Calculated properties

r²SCAN predicts that Ga3Al3In2As8 (space group C2) has a volume per atom of 24 Å3/atom. GGA-PBE predicts that Si3C (space group P3m1) has a volume per atom of 15 Å3/atom. GGA-PBE predicts that GaAl3As2N2 (space group Fmm2) has a volume per atom of 17 Å3/atom. GGA-PBEsol gives TiN (titanium nitride) a volume per atom of 9 Å3/atom. Measurements on TiN (Fm-3m) find a volume of 9.51 Å³/atom (diffraction).